First-principles data

According to r2SCAN+rVV10, triclinic CuPbTlO2 (space group P-1) has a mass density of 8.72 g/cm³, an energy relative to competing phases of 55 meV/atom and a crystal binding energy relative to isolated atoms of 3.88 eV atom⁻¹.
According to r²SCAN, orthorhombic IrMnCaO6 (space group Fdd2) has a volume of 12.3 Å^3/atom.
At the r²SCAN level, orthorhombic VTlK2O4 (space group Ccc2) shows a volume of 18.2 Å^3/atom.
At the r²SCAN level, ZrMnIr2 (space group Fm-3m) shows a net spin moment of 1.25 Bohr magnetons per atom.
At the r2SCAN+rVV10 level, rhombohedral CuK5Sb2 (space group R-3m) shows a modulus of rigidity (G) of 6 GPa and a Young's modulus of elasticity of 16 GPa.
According to r²SCAN, monoclinic Ni2SiP3 (space group Pm) has a volume of 13.8 Å^3/atom.
At the PBE level, orthorhombic CoTbSi2 (space group Cmcm) shows a volume of 16.2 Å^3/atom. When it is measured, the volume is 16.27 Å³/atom (diffraction).
According to r²SCAN, orthorhombic Pd2Ir4Na3B6 (space group C222) has a net spin moment of 0.00 Bohr magnetons per atom.